DFT results

HSE06 run on NbCr3C4 (space group Pm-3m, no. 221) finished: mean atomic volume = 10 Å³/atom
WC run on BeGaAlSe4 (space group I-4, no. 82), +0.8% (001) biaxial strain finished: mean atomic volume = 22 Å³/atom
HSE06 run on La3Al2 (space group Immm, no. 71) (remark: without LO-TO splitting) finished: highest-frequency Γ mode without LO–TO splitting = 300 cm⁻¹
HSE06 run on PtIr2Cu3 (space group P-6m2) finished: bulk elastic modulus = 232 GPa
PET-MAD-S 1.6 (machine-learned potential) run on Cs2GaF5 (space group P4/mmm, no. 123) finished: mean atomic volume = 21 Å³/atom
PET-MAD-S 1.6 (machine-learned potential) run on Au6CdAg (space group Cmmm, no. 65) (remark: without LO-TO splitting) finished: highest-frequency Γ mode without LO–TO splitting = 142 cm⁻¹
PBEsol run on Mg2RuCd (space group Imm2, no. 44) finished: density of states N(E) averaged over approximately E_F ± 0.2 eV = 0.526 states/eV per atom, Fermi-surface average of v_F = 4.284 10⁵ m/s, G_VRH = 36.77 GPa, Hill Young's modulus E_H = 96.93 GPa, ħω_p (directional average) = 4.250 eV, direction-averaged ρλ = 13.59 10⁻¹⁶ Ω m²
MACE-MPA-0 (machine-learned potential) run on Bi3SbS4O4 (space group Amm2, no. 38) finished: G_VRH = 25.21 GPa, Hill Young's modulus E_H = 69.09 GPa, maximum zone-centre vibrational frequency of the computational cell = 540.9 cm⁻¹, Poisson's ratio from the Hill-averaged bulk and shear moduli = 0.371, speed of sound (longitudinal, polycrystalline) = 4.190 km/s, v_t (polycrystal) = 1.900 km/s
r²SCAN run on HfTiO4 (space group P2/c) finished: G_VRH = 55.40 GPa, Hill Young's modulus E_H = 152.2 GPa, Poisson's ratio from the Hill-averaged bulk and shear moduli = 0.373, speed of sound (longitudinal, polycrystalline) = 6.567 km/s, v_t (polycrystal) = 2.952 km/s
HSE06 run on Sr2Pb4Sb3As (space group Cm, no. 8) finished: E_form = -0.5 eV/atom
MS0 run on HgZn5S4Te2 (space group R3, no. 146), under +1.5% shear between [11-20] and [0001] finished: calculated lowest direct band-gap energy E_dir = 0.900 eV
MACE-MPA-0 (machine-learned potential) run on MoPt3 (space group I4/mmm, no. 139) finished: E_form = -0.3 eV/atom
r²SCAN run on HgZnSTe (space group I212121), +1.5% uniaxial strain along [001] finished: calculated E_g = 0.6 eV
HSE06 run on ScCu5 (space group F-43m, no. 216) finished: frequency of the lowest Γ-point optical mode (negative values denote imaginary frequencies) = 84.71 cm⁻¹
PBEsol run on Hf2CAs (space group P63/mmc) (remark: without LO-TO splitting) finished: highest-frequency Γ mode without LO–TO splitting = 542 cm⁻¹
TPSS run on Hf4IrAu (space group P4/mmm, no. 123) finished: density of states N(E) averaged over approximately E_F ± 0.2 eV = 0.499 states/eV per atom
rVV10 run on monoclinic nitrogen(IV) oxide (space group P2_1/c, no. 14) finished: mean atomic volume = 13 Å³/atom; vs expt.: volume = 13.54 Å³/atom (228 K, diffraction)
r²SCAN run on RbKCd2As2 (space group P4mm, no. 99) finished: m_e* = 0.10 m_e
r²SCAN run on La2PdCuGe2 (space group P-6m2, no. 187), at 3 GPa (remark: without LO-TO splitting) finished: highest-frequency Γ mode without LO–TO splitting = 239 cm⁻¹
PET-OMat-S (machine-learned potential) run on Zr4TiCu (space group P4/mmm, no. 123) finished: bulk elastic modulus = 94 GPa
r²SCAN run on WCu4 (space group I4/m, no. 87) finished: electrical resistivity at 300 K = 36 μΩ-cm
PET-OMAD-S (machine-learned potential) run on SrZrAu2Zn2 (space group P-3m1, no. 164) finished: mean atomic volume = 21 Å³/atom
PBEsol run on Ag2ZnPbSe4 (space group I-42m, no. 121), at 3 GPa finished: frequency of the lowest Γ-point optical mode (negative values denote imaginary frequencies) = 24.67 cm⁻¹
rVV10 run on Cu2VTeS3 (space group Cm, no. 8) finished: frequency of the lowest Γ-point optical mode (negative values denote imaginary frequencies) = 72.14 cm⁻¹